Q: What does r2SCAN+rVV10 give for Cr2Ta2C3 (C2/m) (+1% biaxial strain in the (010) plane)?
A: The V/N is 10.9 A^3/atom.

Q: What does LDA give for P4Te3 (R-3m)?
A: The V/N is 21.7 A^3/atom.

Task: estimate the PBEsol result for IrC (P63/mmc).
Answer: density of states within about 0.2 eV of the Fermi energy 0.744 states/eV per atom and average Fermi velocity 3.688 10⁵ m/s

Task: estimate the optB88-vdW result for Y2PdAg (P4/mmm) (-2% biaxial strain in the (110) plane).
Answer: E$_{strained}$ − E$_{unstrained}$ 7.130 meV/atom and average in-plane normal stress (+ tensile, − compressive) -2.471 GPa

Q: What does HSE06 give for beta-Bi$_2$Ti$_4$O$_{11}$ (-0.5% uniaxial strain along [010])?
A: The computed electronic band gap is 3.58 eV.
Measurements on unstrained Bi2Ti4O11 (monoclinic, C2/c) find an optical gap of 3.24 eV (powder, UV-Vis diffuse reflectance).

Task: estimate the r2SCAN result for Y$_2$ScZn (P4mm).
Answer: (ρλ)_ab 21.68 10⁻¹⁶ Ω m² and ρλ along the c-axis 38.06 10⁻¹⁶ Ω m²

Q: What does r2SCAN give for ordered Mg$_{0.5}$Hg$_{0.5}$S (I4$_1$/amd) (on the lattice of MgCdS2)?
A: The computed electronic band gap is 0.00 eV.

Task: estimate the r2SCAN result for Ba2V3O9 (P21) (+1% biaxial strain in the (001) plane).
Answer: V/N 15.1 A^3/atom
When unstrained Ba2V3O9 (P21) is measured, the volume is 14.70 Å³/atom (diffraction).

Q: What does PBEsol+DMFT give for Co4Ni5 (I4/mmm)?
A: The long-time d-shell moment in the paramagnet (maximum over sites) is 1.036 μB, the largest instantaneous d-shell magnetic moment is 1.677 μB and the m*/m$_{band}$ is 2.492.

Task: estimate the HSE06 result for TiMo2Si2C5 (P3m1).
Answer: formation energy 0.12 eV atom⁻¹

Q: What does PBEsol give for Au$_4$Mg$_3$In$_5$ (P$\bar{4}$3m)?
A: The V/N is 22.3 A^3/atom.

Task: estimate the PET-MAD-S 1.6 (machine-learned potential) result for InGaBAs3 (Cm).
Answer: Debye temperature (elastic) 347.7 K

Task: estimate the HSE06 result for CaZnSn (F$\bar{4}$3m).
Answer: bulk modulus B$_0$ 47 GPa

Task: estimate the r2SCAN result for ScRh$_2$Ni (P4/mmm) (on the lattice of ScRh2Pt).
Answer: net magnetization 0.33 μB/atom

Task: estimate the optB88-vdW result for MoSnSSe3 (P3m1) (at 1.5 GPa).
Answer: density of states within about 0.2 eV of the Fermi energy 0.326 states/eV per atom

Task: estimate the r2SCAN result for PbCd$_5$Te$_2$S$_4$ (P1).
Answer: formation energy -0.66 eV atom⁻¹